PbVO3Cl (space group Pnma) was studied in DFT-HSE06, where its theoretical least direct gap equals 3.31 eV. Experimentally, PbVO3Cl (Pnma) has a band gap of 2.25 eV (powder, diffuse reflectance). InO4Sb (space group P2/c, No. 13) was studied in DFT-HSE06, where its theoretical least direct gap equals 3.02 eV.